| Crystal | Symmetry | experiment | Theory | Result |
|---|---|---|---|---|
| Sc2PdGa | P4/mmm | - | r²SCAN | average net Bader charge per Sc atom 1.53 e; average net Bader charge per Pd atom -1.72 e; average net Bader charge per Ga atom -1.34 e |
| AgZn6Ga | Amm2 | - | r²SCAN | N(EF) 0.27 per eV per atom |
| Sc3AuSi3 | Pnma | - | r²SCAN | average net Bader charge per Sc atom 1.50 e; average net Bader charge per Au atom -1.49 e; average net Bader charge per Si atom -1.00 e |
| LaTa2O5N | P21 | - | r²SCAN | stiffness matrix element C46 -0.8 GPa |
| CsO2 | C2/m | - | r²SCAN shifted to the HSE06 gap | calculated absorption onset relative to the band gap 0.42 eV; E_onset (direct absorption, α = 10/μm) 2.50 eV; direct-transition absorption coefficient α(589 nm) 0.00 per μm; limiting efficiency of a 0.5-micrometre-thick solar cell based on the direct absorption spectrum 7.0 % |
| RaBi2F12 | P1 | - | HSE06 | calculated min. direct gap 4.71 eV; calculated band gap including spin-orbit coupling 4.71 eV; calculated smallest direct gap including spin–orbit coupling (SOC) 4.75 eV |
| sulvanite Cu3NbTe4 | P-43m | - | r²SCAN+rVV10 | Cu-site Vzz -1.96 ×10²¹ V/m²; Cu-site field-gradient asymmetry parameter 0.00; size of the Cu NMR quadrupolar coupling CQ 10.4 MHz; highest Cu NQR frequency 5.22 MHz; Nb-site Vzz 0.00 ×10²¹ V/m²; Te-site Vzz -11.7 ×10²¹ V/m² |
| LaNiGe2 | Cmmm | - | r²SCAN | CIE L* 76; a* -1; b* 10; chroma (C*ab) 10 |
| BaCeCuTeSe2 | Cmcm | - | r²SCAN+rVV10 | mean energy of the filled copper 3d states measured from the valence band edge -2.49 eV; number of electrons in occupied 5s states per Te atom 1.7; mean energy of the filled tellurium 5s states measured from the valence band edge -11.38 eV; number of electrons in occupied 5p states per Te atom 4.8; mean energy of the filled tellurium 5p states measured from the valence band edge -3.03 eV; number of electrons in occupied 4p states per Se atom 4.9 |
| SrCuTeO5 | C2/c | - | r²SCAN+U | number of electrons in occupied 2p states per O atom 5.1; mean energy of the filled oxygen 2p states measured from the valence band edge -2.42 eV |
| (O2)RuF5 | Immm | - | r²SCAN+rVV10 | logarithmic derivative of the magnetic moment with respect to volume 0.06; K 10.8 GPa |
| PdSb | P2_1/m | - | r²SCAN | absorption cross section per particle volume (C_abs/V) for a small sphere immersed in water, 400 to 700 nm 16 μm²/μm³; absorption cross section per particle volume (C_abs/V) for a small sphere immersed in water, 700 to 1350 nm 3.4 μm²/μm³ |
| LaScTe3 | Pnma | - | r²SCAN+SOC | magnitude of the valence-band spin splitting 0.00 meV; VB spin-splitting coefficient α 0.00 eV Å; spin-orbit-induced spin splitting in the conduction band 0.00 meV; linear spin-splitting coefficient of the conduction band 0.00 eV Å |
| NaCeCuCl6 | C2/c | - | r²SCAN+rVV10 | calculated band gap of the insulating spin channel 2.50 eV |
| Pd3Au2Zn2 | R-3m | - | r²SCAN | Zn-site Vzz 4.16 ×10²¹ V/m²; Zn-site field-gradient asymmetry parameter 0.00; size of the Zn NMR quadrupolar coupling CQ 12.3 MHz; highest Zn NQR frequency 3.68 MHz |
| Ca2MgPN | P4/mmm | - | r²SCAN | Pugh's ratio B/G 1.19; vl 7.82 km s⁻¹; sound velocity vT (shear mode) 4.92 km s⁻¹; average sound speed v_avg 5.41 km s⁻¹; TD 608 K; κL,min 1.4 W m⁻¹ K⁻¹ |
| K2Ni2HfSe4 | P-1 | - | HSE06 | maximum magnitude of the atomic-sphere moment μ(Ni) 0.94 μB |
| ZrIn2Sb | P4mm | - | r²SCAN | real part of the dielectric function at 633 nm -5.8; imaginary relative permittivity (2nk) at 633 nm 29 |
| BaPt2Al3 | C2/m | - | r²SCAN | average net Bader charge per Ba atom 1.29 e; average net Bader charge per Pt atom -3.19 e; average net Bader charge per Al atom 1.70 e |
| KEuSiS4 | P2_1 | band gap 1.72 eV | HSE06 | calculated min. direct gap 1.03 eV |
| Zr3Cr2Mn7 | R-3m | - | r²SCAN | ρλ along the worst axis 22.4 ×10⁻¹⁶ Ω m²; transport spin polarization 1 % |
| Sr2La6Cu3TiO16 | Cmmm | - | r²SCAN+U | formation energy relative to the convex hull 23 meV atom⁻¹; mass density 6.55 g/cm3 |
| RhPt7Bi2Sb2 | I4/mmm | - | r²SCAN | Rh-site Vzz 3.29 ×10²¹ V/m²; Rh-site field-gradient asymmetry parameter 0.00; Bi-site Vzz -12.3 ×10²¹ V/m²; Bi-site field-gradient asymmetry parameter 0.00; size of the Bi NMR quadrupolar coupling CQ 126 MHz; highest Bi NQR frequency 20.9 MHz |
| Ca2FePt4Ge3 | P-4m2 | - | r²SCAN | number of electrons in occupied 3d states per Fe atom 6.6; mean energy of the filled iron 3d states measured from the Fermi level -3.21 eV; number of electrons in occupied 5d states per Pt atom 9.1; mean energy of the filled platinum 5d states measured from the Fermi level -3.97 eV; number of electrons in occupied 4s states per Ge atom 1.5; mean energy of the filled germanium 4s states measured from the Fermi level -9.32 eV |